First-principles data

| Crystal | Symmetry | Case | Method | Remark | Result | measured |
|---|---|---|---|---|---|---|
| Rb$_{2}$PbCuBr$_{6}$ | No. 225 | same cell size and shape as Cs$_{2}$PbCuBr$_{6}$ | DFT-PBEsol | doubtful | electronic density of states near the Fermi level (within about 0.2 eV) 0.210 states/eV per atom | - |
| trirutile Cr2WO6 | P42/mnm | - | DFT-r2SCAN | - | magnetization M 0.67 μB/atom | - |
| Hg$_{3}$SeTe$_{2}$ | No. 156 | - | PET-OMat-S+D3(BJ) (machine-learned potential) | - | V/N 33.3 Å^3/atom | - |
| BiSbSeTe$_{2}$ | - | isolated sheet | PW91 | - | electron effective mass m* 0.10 m0 | - |
| In$_{3}$NP$_{2}$ | No. 156 | - | DFT-r2SCAN | - | E$_{f}$ -0.12 eV atom⁻¹ | - |
| AgAlSSe | No. 9 | - | PET-OMat-S (machine-learned potential) | - | G$_{VRH}$ 18.37 GPa; E$_{Hill}$ 49.75 GPa; Poisson's ratio ν$_{H}$ in the Hill approximation 0.354; longitudinal sound velocity v$_{l}$ (polycrystalline) 4.313 km s⁻¹; transverse elastic wave velocity in the polycrystal 2.050 km s⁻¹; Debye temperature Θ$_{D}$ from the average sound velocity 240.2 K | - |
| In$_{2}$GaAl$_{3}$N$_{6}$ | No. 8 | -1.2% biaxial strain parallel to (001) | DFT-PBE | - | distance from Ga to its farthest first-shell neighbor 2.038 angstrom; ε$_{⊥}$ (normal to the (001) plane) 0.920 % | - |
| TiAlN$_{2}$ | No. 123 | - | DFT-PBEsol | - | mass density 4.785 g cm⁻³; average distance from each atom to its closest neighbor 2.064 angstrom; cell length a 2.919 angstrom; length of lattice vector c 4.188 angstrom; avg. NN distance at the Ti site (6 neighbors) 2.074 angstrom | - |
| Cu3PS4 | Pm | -1.6% biaxial strain in the (001) plane | PET-OMAD-S (machine-learned potential) | - | V/N 16.8 Å^3/atom | unstrained Cu3PS4 (Pmn21): volume = 17.52 Å³/atom (diffraction) |
| K$_{4}$Na$_{4}$SiGe$_{3}$As$_{8}$ | No. 5 | - | DFT-PBE | - | shortest As nearest-neighbour distance 2.402 angstrom; distance from As to its farthest first-shell neighbor 2.496 angstrom | - |
| WCrGe$_{2}$Si$_{2}$ | No. 38 | -1% biaxial strain parallel to (100) | DFT-PBE | - | distance from W to its farthest first-shell neighbor 2.701 angstrom; ε$_{⊥}$ (normal to the (100) plane) 0.372 % | - |
| LuAl$_{3}$ | No. 194 | - | DFT-PBEsol | - | V/N 18.1 Å^3/atom | - |
| Sr$_{2}$HfSnO$_{6}$ | No. 87 | - | AM05 | doubtful | harmonic mean of the directional hole effective masses 2.121 m0 | - |
| Ba2LaTaO6 | C2/m | +2% biaxial strain in the (001) plane | DFT-PBEsol | doubtful | electron effective mass m* 0.78 m0 | - |
| TiN | - | - | revPBE | - | V/N 9.7 Å^3/atom | volume = 9.49 Å³/atom (diffraction) |
| TiSiO4 | F-43m | on the lattice of SnSiO4 | DFT (LDA) | - | G$_{VRH}$ 31.04 GPa; E$_{Hill}$ 83.56 GPa; elastic modulus C$_{11}$ 119.5 GPa; elastic modulus C$_{12}$ 75.70 GPa; elastic modulus C$_{44}$ 39.25 GPa | - |
| FeCoB | No. 8 | [010] axis strained uniaxially by +1.6% | DFT-PBEsol | - | distance from B to its farthest first-shell neighbor 2.162 angstrom; mean lateral strain ε$_{lat}$ -0.469 % | - |
| Co$_{3}$Ag | No. 44 | sheared by +3% between the [001] and [010] axes | DFT-PBEsol | - | magnetization M 1.22 μB/atom | - |
| BaNi2Si2O8 | P-3m1 | - | PBE+U | - | E$_{f}$ -2.32 eV atom⁻¹ | - |
| RuNi$_{2}$Ge$_{6}$ | No. 164 | same cell size and shape as RuNi$_{2}$Si$_{6}$ | DFT (LDA) | - | electronic density of states near the Fermi level (within about 0.2 eV) 0.333 states/eV per atom | - |
| InGa$_{2}$N$_{3}$ | No. 146 | - | mBJ | - | electron effective mass m* 0.19 m0 | - |
| Zr2RuN3 | P-3m1 | - | PET-OMat-S (machine-learned potential) | - | V/N 11.2 Å^3/atom | - |
| Pd$_{2}$Mn$_{3}$O$_{8}$ | No. 166 | - | PBE+U | - | magnetization M 0.00 μB/atom | - |
| TaVO$_{5}$ | No. 6 | - | DFT-r2SCAN | doubtful | electron effective mass m* 0.90 m0 | - |
| Ga2TeSe | - | sheet | DFT-HSE06 | doubtful | ionisation energy 6.05 eV | - |
| wurtzite CdSe | No. 186 | at 2 GPa | HSE06@PBE | - | theoretical E$_{gap}$ 1.47 eV | CdSe (hexagonal, P63mc) at ambient pressure: band gap = 1.74 eV |
| Ruddlesden-Popper Sr$_{2}$ZrO$_{4}$ | - | +1.6% biaxial strain parallel to (001) | RPBE | - | harmonic mean of the directional hole effective masses 1.586 m0; total energy per atom referenced to zero strain 4.856 meV/atom; mean in-plane stress (negative in compression) 3.139 GPa | - |
| Ta2VC3 | Immm | +1.5% biaxial strain in the (100) plane | DFT (LDA) | - | distance from Ta to its farthest first-shell neighbor 2.211 angstrom; ε$_{⊥}$ (normal to the (100) plane) -0.930 % | - |
| SiO2 | I-4m2 | -0.75% biaxial strain in the (100) plane | DFT-PBEsol | - | theoretical E$_{gap}$ 5.75 eV | unstrained SiO2 (phase not stated): band gap = 8.95 eV |
| SrZrO$_{3}$ | No. 62 | - | MACE-MPA-0 (machine-learned potential) | - | ΔE relative to Imma -5.13 meV/atom | - |
| MgZrOs$_{2}$C$_{4}$ | No. 99 | +1% biaxial strain parallel to (110) | DFT-PBE | - | ε$_{⊥}$ (normal to the (110) plane) -1.011 % | - |
| AlSb | No. 166 | - | DFT-PBE | - | V/N 23.3 Å^3/atom | AlSb (F-43m): volume = 28.86 Å³/atom (diffraction) |